First-principles data

cesium bromide CsBr3 [Pnma], tellurium substitutional on bromine (4-fold site), 1 in 24
functional: LDA
total spin magnetic moment of the cell: 1 μB
largest on-site spin moment: 0.498 μB

InGa7TeSe7 [P3m1], neutral Ga vacancy (site 2 of 7), 48-atom cell
functional: rVV10
average nearest-neighbor outward relaxation at the defect site: -0.403 Å
maximum host-atom displacement: 0.574 Å

strontium lanthanum silver germanide SrLaAg2Ge2 [P-3m1], neutral carbon interstitial, 24-atom cell
functional: r²SCAN
DOS within ~0.4 eV of EF: 0.429 states/eV per atom

Ag5Se4 [I4/m], (101) surface, 11.8 Å film
functional: r²SCAN
remark: doubtful: the cells may differ in a second way, such as a distortion that only some of them made, so their differences needn't come from the stated change
vacuum work function: 5.41 eV

Ti3Al [I4/mmm], (100) surface, 3.9 Å film
functional: PET-MAD-S 1.6 (machine-learned potential)
surface formation energy: 1.90 J/m²

NbW2S5Te, nanosheet
functional: HISS+SOC
remark: doubtful
vacuum work function: 5.47 eV

Au5Zn4Al intermetallic [P4/mmm], (110) surface, 4.5 Å film
functional: r²SCAN
vacuum work function: 4.64 eV

tin sulfide SnS2 [R-3m], nanosheet, 2 layers
functional: HSE12s
calculated minimum direct band gap: 2.687 eV
lab value: bulk SnS2 (CdI2 type (C6), P-3m1): smallest direct gap 2.88 eV (direct transition, optical absorption)

Co4PtAl5 intermetallic [P4/mmm], neutral cobalt vacancy (site 2 of 2), 40-atom cell
functional: r²SCAN
DOS within ~0.4 eV of EF: 0.376 states/eV per atom

Cu3Sn [P63/mmc], (11-20) surface, 11.0 Å film
functional: r²SCAN
calculated band gap: 0.00 eV
lab value: bulk Cu3Sn (phase not stated): band gap 0 eV (a metal, no gap)

triclinic BiNbO4, silver substitutional on bismuth (6-fold site), 1 in 4
functional: HSE
calculated largest gap near EF: 2.132 eV
calculated HOMO-LUMO gap: 1.522 eV
lab value: undoped BiNbO4 (P-1): band gap 3.36 eV (powder, diffuse reflectance)

Hf2Ti3VN6 [Pm]
functional: r²SCAN
DOS within ~0.4 eV of EF: 0.395 states/eV per atom
spin polarization P close to the Fermi level: 8.69 %
largest on-site spin moment: 1.790 μB